Calculated properties

cubic MgO(100) with a tetragonal PbF4(001) overlayer by r²SCAN+rVV10 → interfacial work of separation 0.738 J/m², minimum distance across the interface d_min 1.99 Å, interface dipole 3.18 eV
trigonal Se(10-10) with a SiO2(101) [P4_12_12] overlayer by r²SCAN+rVV10 → interfacial work of separation 1.28 J/m², minimum distance across the interface d_min 1.90 Å, interface dipole 2.11 eV
BiSc3 (space group Pm-3m) by r²SCAN+rVV10 → E_f -0.4 eV atom⁻¹
cubic RbI(110)/cubic Sr3BiN(110) heterojunction, coincidence cell 2 by r²SCAN+rVV10 with HSE06 band edges → VBO (film relative to the substrate) -4.49 eV, CBO (film relative to the substrate) -0.608 eV
Ta6Ni7 (space group R-3m), (10-14) surface by r2SCAN → surface energy γ 2.8 J/m²
trigonal Se(10-10) with a trigonal PtSe2(0001) overlayer by r²SCAN+rVV10 (remark: this method failed a lab check: work of separation) → interfacial work of separation 0.299 J/m²
MnB (space group Cmcm) by r2SCAN → largest atomic magnetic moment 2.16 μB, spontaneous magnetization 1.46 T, magnitude of the spin polarisation P at the Fermi energy 8 %, energy change from FM to the most stable non-FM ordering 5 meV per magnetic atom [experiment: saturation moment per atom = 0.77 μB (10 K, vibrating-sample magnetometry)]
TiO2(100) [P4_2/mnm] with a tetragonal Mo2N(001) overlayer by r²SCAN+rVV10 (remark: this method failed a lab check: work of separation) → interfacial work of separation 1.82 J/m²
HfTiFe2Sb2 (space group P-4m2) by r2SCAN → E_f -0.3 eV atom⁻¹
rhombohedral BaGeF6(11-20) with a hexagonal Tm(10-11) overlayer by r²SCAN+rVV10 (remark: this method failed a lab check: work of separation) → interfacial work of separation 4.00 J/m²
interface between amorphous Sc0.8Al0.2O0.91N0.39 and 4H-SiC by r2SCAN (remark: a learned potential made the glass) → density of the dielectric 3.43 g/cm³, ε_inf (insulator) 4.55
Fe(110) bonded to brookite-type TiO2(110) by r²SCAN+rVV10 with HSE06 band edges → Schottky barrier Φn 0.405 eV
TiTa3V8B8C4 (space group Cmmm) by PBEsol → average volume per atom 10 Å3/atom
Pnma YAlO3(001) on R-3m KLaO2(10-14) by r²SCAN+rVV10 → interfacial work of separation 0.920 J/m², minimum distance across the interface d_min 2.19 Å, interface dipole 1.83 eV
trigonal MgCl2(0001)/hexagonal GaS(0001) heterojunction, coincidence cell 2 by r²SCAN+rVV10 with HSE06 band edges → VBO (film relative to the substrate) -2.88 eV, CBO (film relative to the substrate) 1.84 eV
Fm-3m CaF2(110) on P4/nmm SrTiN2(001), fit 2 by r²SCAN+rVV10 → interfacial work of separation 0.573 J/m², minimum distance across the interface d_min 2.46 Å, interface dipole 0.534 eV